First-principles data

With r²SCAN, we obtain for Lu2NBi (P4/nmm) (P = 8 GPa) a volume of 20.1 Å³ per atom.

With PET-OMat-S (machine-learned potential), we obtain for FePtAs6 (C2/m) a volume of 19.0 Å³ per atom.

Calculations on Tl2NiSnTe4 (I-42m) with GGA-PBEsol (remark: doubtful: it relaxed to a cell whose proportions differ from the given one's by over 8%) yield a volume of 28.4 Å³ per atom.

Calculations on ZnHfS3 (R-3) (P = 6 GPa) with GGA-PBEsol yield a volume of 18.2 Å³ per atom.

With r²SCAN, we obtain for Fe4Co3Pt2 (Imm2) a volume of 12.6 Å³ per atom.

Calculations on Mg2CuInS4 (I-42m) with PBE0 yield a volume of 22.1 Å³ per atom.

With r²SCAN, we obtain for Mn3FeCo2Ni6 (Pmm2) (remark: doubtful: it relaxed to a cell whose proportions differ from the given one's by over 8%) a volume of 11.5 Å³ per atom.

Calculations on Rb2ScSbTe4 (P2/m) with LDA yield a volume of 33.2 Å³ per atom.

With GGA-PBEsol, we obtain for ordered Zn0.5Mg0.5S0.25Se0.75 (P3m1) a volume of 23.4 Å³ per atom.

With MACE-MPA-0+D3(BJ) (machine-learned potential), we obtain for wolframite-type GaTaO4 ((001)-plane biaxial strain: +3%) a volume of 11.2 Å³ per atom.

Calculations on NbMoTi2O8 (C222) ((001)-plane biaxial strain: -4.5%) with PET-OMat-S (machine-learned potential) yield a volume of 12.4 Å³ per atom.

With r²SCAN, we obtain for SrGa2 (P6/mmm) a volume of 25.7 Å³ per atom.

With GGA-PBEsol, we obtain for ordered Ba0.5Sr0.5AgAuSnSe4 (P2) ((001)-plane biaxial strain: -1%) a volume of 27.0 Å³ per atom.

With SCAN+rVV10, we obtain for ZnAs2 (P-3m1) a volume of 18.3 Å³ per atom. As measured, ZnAs2 (P21/c) has a volume of 23.29 Å³/atom (diffraction).

Calculations on NaCu2VTe4 (P-42m) with HSE yield a volume of 33.7 Å³ per atom.

Calculations on Ca5MgTe5S (Cm) with HSE yield a volume of 30.0 Å³ per atom.

With PET-OMAD-S (machine-learned potential), we obtain for FeSi (Pm-3m) (uniaxial [001] strain of -1%) a volume of 10.2 Å³ per atom.

Calculations on BaPdBi2 (Cmcm) with PET-OMat-S (machine-learned potential) yield a volume of 31.9 Å³ per atom.

Calculations on rosiaite-type NiSb2O6 (P-31m) with GGA-PBEsol yield a volume of 11.3 Å³ per atom.

Calculations on β-MoSi2 (uniaxial [0001] strain of -3%) with GGA-PBEsol yield a volume of 13.1 Å³ per atom. Experiment gives unstrained MoSi2 (I4/mmm) a volume of 13.42 Å³/atom (diffraction).

Calculations on BaAl2ZrO6 (P2_1/c) (P = 2.5 GPa) with r²SCAN yield a volume of 13.4 Å³ per atom.

Calculations on Cr2Mn3Al (P4/mmm) ((100)-plane biaxial strain: -0.75%) with r²SCAN yield a volume of 11.1 Å³ per atom.

With r²SCAN, we obtain for SnGeSb (P-3m1) a volume of 35.0 Å³ per atom.

Calculations on Pb2Sb2S3Po2 (P-3m1) with LDA yield a volume of 27.5 Å³ per atom.